Simulation summary

Formula & Symmetry & Case & Method & Remark & Ionisation energy [eV] & observed \\
\hline
zinc blende CdTe & - & (110) facet, 6.9 Å film & DFT (PBEsol) & - & 5.25 & ionisation energy = 5.78 eV ((110) face, photothreshold) \\
Al2GaAs3 & I-4m2 & (100) surface, 6.0 Å film & hybrid DFT (HSE06) & - & 5.68 & - \\
ferroelectric LiNbO3 & - & (11-20) facet, 5.1 Å film & DFT (PBE) & - & 6.31 & - \\
CoMoSi & - & (110) thin film, about 8 Å thick (on the ordered crystal's own axes) & AM05 & - & 4.71 & - \\
CdO & P42/mnm & (001) surface, 7.2 Å film & DFT (PBEsol) & - & 5.91 & - \\
zinc-blende MgSe & F-43m & (110) surface, 10.5 Å film & HSE06@PBE & - & 6.85 & - \\
zinc-blende GaP & F-43m & (110) surface, 7.7 Å film & revPBE & - & 5.25 & ionisation energy = 5.98 eV (single crystal, (110) face, 1x1 surface) \\
trigonal SeTeW & P-3m1 & two-dimensional crystal, 2 layers & DFT-LDA & - & 4.32 & - \\
Bi2S3 & R-3m & sheet, 1 layer & DFT-LDA & - & 6.57 & - \\
orthorhombic Hg2O4Si & Fddd & two-dimensional crystal, 1 layer & PBE+D3 & - & 6.62 & - \\
rhombohedral BiSbSnTe4 & R3m & two-dimensional crystal, 1 layer & DFT (r2SCAN) & doubtful & 5.14 & - \\
scacchite (Cl2Mn) & R-3m & two-dimensional crystal, 2 layers & DFT (PBEsol) & not the ground state & 6.22 & - \\
rutile-type O2Si & - & (001) facet, 6.7 Å film & HSE06@PBE & - & 8.36 & O2Si (amorphous): ionisation energy = 9.4 eV \\
trigonal AlGaP2 & P3m1 & (11-20) facet, 5.8 Å film & rSCAN & - & 6.04 & - \\
2H-I2Pb & - & two-dimensional crystal, 2 layers & PBE+D3(BJ) & - & 6.26 & - \\
sellaite (F2Mg) & - & (001) facet, 10.7 Å film & HSE06+D3(BJ) & - & 9.54 & - \\
orthorhombic AsN & Cmc2_1 & two-dimensional crystal, 1 layer & HSE06@PBE & - & 5.67 & - \\
SnGeSSe & Pmc21 & sheet, 1 layer & rev-vdW-DF2 & doubtful & 5.07 & - \\
hexagonal SSe2Zn3 & P6_3mc & (10-10) facet, 6.9 Å film & RPBE & - & 5.83 & - \\
AlBAs2 & R3m & (11-20) surface, 9.1 Å film & DFT (PBE) & - & 4.87 & - \\
Li3AgCl3Br & I4mm & (100) surface, 7.8 Å film & DFT (PBEsol) & - & 5.95 & - \\
In3GaAlP5 & Imm2 & (010) surface, 4.0 Å film & DFT (PBEsol) & - & 5.40 & - \\
wurtzite AlN & - & (10-10) facet, 10.8 Å film & optB86b-vdW & - & 5.79 & AlN (P63mc): ionisation energy = 9.5 eV (air-exposed epitaxial film, unchanged after sputter and anneal, synchrotron ARUPS) \\
Hg2Te3Zn & - & (010) thin film, about 13 Å thick ({110} on the underlying cubic axes), with Se for the outermost Te & DFT-LDA & - & 5.19 & - \\
WMoSe4 & Pmmn & sheet, 2 layers & hybrid DFT (HSE06) & - & 5.42 & - \\
trigonal CdMgS2 & P3m1 & (11-20) facet, 12.2 Å film & PBE+D3 & - & 6.21 & - \\
trigonal La2LuO6Y & P3m1 & (11-20) facet, 5.6 Å film & DFT (PBEsol) & - & 3.85 & - \\
rhombohedral CdMgS4Zn2 & R3m & (11-20) facet, 7.8 Å film & DFT (PBEsol) & - & 6.12 & - \\
c-Si & - & (001) facet, 8.2 Å film, hydrogen-capped & hybrid DFT (HSE06) & - & 5.59 & - \\
ZrS2 & P21/c & (010) surface, 12.7 Å film & DFT (r2SCAN) & - & 4.25 & ZrS2 (P-3m1): ionisation energy = 6.9 eV (single crystal, (001) face, photoemission threshold) \\
alpha-quartz GeO2 & - & (0001) facet, 7.7 Å film & optB86b-vdW & - & 8.39 & - \\
rhombohedral BiI3 & R-3 & two-dimensional crystal, 4 layers & PBE+D3(BJ) & - & 6.34 & BiI3 (R-3): ionisation energy = 6 eV (film, ultraviolet photoelectron spectroscopy) \\